Calculated properties

At the DFT-PBEsol level, CuK5P2 in R-3m, No. 166 shows a formation energy per atom of -0.27 eV per atom.
According to DFT-r2SCAN, FeB (iron monoboride) in P-6m2, No. 187 (-0.75% uniaxial strain along [1-100]) has an avg. transverse strain ε_T of 0.186 %.
Experimentally, unstrained Co2MnSi (Fm-3m) has a volume of 11.09 Å³/atom (diffraction). According to DFT-PBEsol, Heusler Co2MnSi (-0.8% biaxial strain in the (001) plane) has a V/N of 10.7 Å³/atom.
According to DFT (LDA), Li5PSe in P4/mmm, No. 123 has a harmonic average of the effective mass of holes over crystal directions of 0.440 m_0.
According to RS-DDH, PbS (lead sulphide) in Cmcm, No. 63 (at 2 GPa) (remark: doubtful) has a k (589 nm) of 0.546.
At the vdW-DF-C09 level, Bi2LaHg2Ag in P-3m1, No. 164 shows a V/N of 25.2 Å³/atom.
At the r²SCAN+D3(BJ) level, As4Te5 in P21/m, No. 11 (at 1.5 GPa) shows a V/N of 30.5 Å³/atom.
According to DFT-r2SCAN, BaGeF in R-3m has a V/N of 23.9 Å³/atom.
At the SCAN+rVV10 level, TiNbSb in P4/nmm shows a DOS within ~0.2 eV of E_F of 0.526 states/eV per atom.
At the vdW-DF3-opt2 level, AsOF in P21 (started as P1) shows a relative energy E_rel (reference: P21 structure) of 0.00 meV atom⁻¹.
According to SCAN, NiCoCu6 in P-6m2, No. 187 (remark: doubtful) has a DOS spin polarization near E_F of -28.43 %.
According to DFT-PBEsol, Pb2HgBa4 in R-3m, No. 166 (remark: without LO-TO splitting) has a highest phonon wavenumber at q = 0 (without LO–TO splitting) of 81 cm-1.
According to DFT-PBEsol, InYBi2O6 in Pc, No. 7 (+2.4% biaxial strain in the (001) plane) (remark: doubtful) has a harmonic average of the effective mass of holes over crystal directions of 1.949 m_0.
At the DFT-HSE06 level, chalcopyrite-type CuPN2 (+1.2% biaxial strain in the (001) plane) shows a V/N of 9.7 Å³/atom.
According to SCAN, AlWTi2 in P4/mmm, No. 123 has a formation energy per atom of -0.31 eV per atom.
According to DFT-r2SCAN, Cu3AsS4 in Pmm2, No. 25 has a DOS within ~0.4 eV of E_F of 0.477 states/eV per atom and an energy relative to the I-42m ordering of 81.19 meV atom⁻¹.